We ran DFT (PBEsol) on a (010)-oriented surface of CuAl₃ (C2/m, no. 12) (8.4 Å film) and found that its mean distance to the nearest neighbour is 2.587 Å, its distance between the film's outermost nuclei is 6.885 Å and its shortest distance between two atoms is 2.475 Å. When GeSb₂Se₂Te₂ (R3m, no. 160) is calculated with optB86b-vdW (remark: doubtful: it includes the strain energy of another functional's geometry), the energy of formation is -0.17 eV per atom. When a neutral calcium vacancy in CaSeO₄ (P6₂22, no. 180) (36-atom cell) is calculated with DFT (PBEsol), the mean outward shift of the defect site's first shell of neighbours is 0.035 Å and the largest shift of a host atom is 0.782 Å. We ran DFT (PBEsol) on SiO₂ (Cc, no. 9) and found that its energy of formation is -2.88 eV per atom. When it is measured, the formation enthalpy is -907.4 kJ/mol (298.15 K, assessed thermochemical data). When an ultrathin sheet of Sb₄S₃Se₃ (P2/m, no. 10) (3 layers) is calculated with r²SCAN+D3(BJ), the mean electron mass is 0.16 electron masses. We ran PBE+D3(BJ) on SnMoSe₂S₂ (Pm, no. 6) and found that its energy of formation is -0.46 eV per atom. We ran rev-vdW-DF2 on an antimony substitutional on molybdenum (site 1 of 4) in Mo₄SSe₇ (P3m1, no. 156) (25% Sb) and found that its calculated gap between filled and empty levels is 0.000 eV. We ran DFT (PBE) on a neutral C interstitial in ZrTa2C3 (Pmmm) (24-atom cell) and found that its density of states within about 0.4 eV of the Fermi level is 0.280 states/eV per atom. We ran PET-OMat-S (machine-learned potential) on a (100)-oriented surface of TaWSi₄ (Cmmm, no. 65) (6.9 Å film) and found that its surface energy is 1.98 J/m². We ran DFT (PBEsol) on the (11-20) surface of In3Al2P2As3 (R3m) (6.2 Å film) and found that its electron affinity is 4.79 eV. We ran HSE06@PBE on Si6Sn3GeC2 (P3) and found that its calculated widest gap near the Fermi level is 0.975 eV and its calculated gap between filled and empty levels is 0.975 eV. When Sb₂S₃ (Pnma, no. 62) is calculated with DFT-LDA, the calculated band gap is 1.11 eV. In the lab, it shows a band gap of 1.73 eV (orthorhombic layered stibnite, single crystal, UV-visible absorption).